Q: What does PET-OMAD-S (machine-learned potential) give for cubic cesium lead triiodide?
A: The volume is 48.7 Å³/atom.
In experiments on CsPbI3 (Pnma), the volume is 44.39 Å³/atom (293 K, diffraction).

Q: What does GGA-PBE give for Ti2AgAl (P4/mmm, no. 123)?
A: The volume is 16.6 Å³/atom.

Task: estimate the rev-vdW-DF2 result for ordered Sn0.75Ge0.25O (Cm, no. 8) (pressurized to 6 GPa).
Answer: volume 15.0 Å³/atom

Task: estimate the GGA-PBE result for TiMoN2 (P4/mmm, no. 123).
Answer: volume 10.0 Å³/atom

Q: What does GGA-PBE give for PrCr2GaC (Cmcm, no. 63)?
A: The volume is 15.5 Å³/atom.

Q: What does GGA-PBEsol give for InGaAlP3 (Cm, no. 8) (+1.6% (100) biaxial strain)?
A: The volume is 22.3 Å³/atom.

Q: What does GGA-PBEsol give for ordered Sc0.8In0.2N (I4/mmm, no. 139) (uniaxial strain ε = +3% along [110])?
A: The volume is 11.7 Å³/atom.

Task: estimate the PET-OMat-S+D3(BJ) (machine-learned potential) result for Ba2ZrSnO6 (P4/mmm, no. 123).
Answer: volume 14.7 Å³/atom

Task: estimate the SevenNet-l3i5 (machine-learned potential) result for V4CN3 (P3m1, no. 156).
Answer: volume 11.0 Å³/atom

Task: estimate the GGA-PBEsol result for In2Al3As5 (I-4m2).
Answer: volume 24.9 Å³/atom

Q: What does PW91 give for MoTi2Al (Fm-3m)?
A: The volume is 16.1 Å³/atom.

Q: What does GGA-PBE give for ordered Mg0.5Cd0.5S (R-3m, no. 166) (pressurized to 12 GPa)?
A: The volume is 17.1 Å³/atom.

Task: estimate the GGA-PBEsol result for monoclinic sodium hydroxide (+2.25% (010) biaxial strain).
Answer: volume 10.7 Å³/atom
In the lab, unstrained NaOH (P21/m) shows a volume of 10.98 Å³/atom (diffraction).

Task: estimate the revTPSS result for ordered PtGe0.5Si0.5 (P4/mmm, no. 123) (pressurized to 8 GPa).
Answer: volume 14.3 Å³/atom

Q: What does PBE+D3(BJ) give for BiSb3Se3Te3 (R3m)?
A: The volume is 29.3 Å³/atom.

Q: What does MS2 give for anti-CdCl2-type caesium oxide?
A: The volume is 35.0 Å³/atom.
When it is measured, the volume is 33.10 Å³/atom (diffraction).

Q: What does PET-OMat-S+D3(BJ) (machine-learned potential) give for ordered Hf0.5Zr0.5SiO4 (Amm2, no. 38) (pressurized to 6 GPa)?
A: The volume is 10.2 Å³/atom.

Task: estimate the GGA-PBE result for PtNiAl3 (P3m1, no. 156) (uniaxial strain ε = -0.8% along [1-100]).
Answer: volume 15.1 Å³/atom

Task: estimate the PET-MAD-S 1.6 (machine-learned potential) result for α-diplatinum silicide (remark: doubtful).
Answer: volume 15.4 Å³/atom
As measured, it has a volume of 15.49 Å³/atom (diffraction).

Task: estimate the GFN1-xTB (tight binding) result for AlB5N6 (P-62m, no. 189).
Answer: volume 10.4 Å³/atom

Task: estimate the GGA-PBE result for silica (P6222, no. 180).
Answer: volume 14.0 Å³/atom
In the lab, SiO2 (P6222) shows a volume of 13.23 Å³/atom (diffraction).

Q: What does DFT-LDA give for Li7TaO6 (R3, no. 146) (uniaxial strain ε = +4.5% along [0001])?
A: The volume is 8.9 Å³/atom.

Task: estimate the SevenNet-l3i5 (machine-learned potential) result for Mg2AuCu3 (R-3m, no. 166) (+0.75% (0001) biaxial strain).
Answer: volume 15.7 Å³/atom

Task: estimate the SevenNet-l3i5 (machine-learned potential) result for ScYO3 (R-3c, no. 167).
Answer: volume 14.4 Å³/atom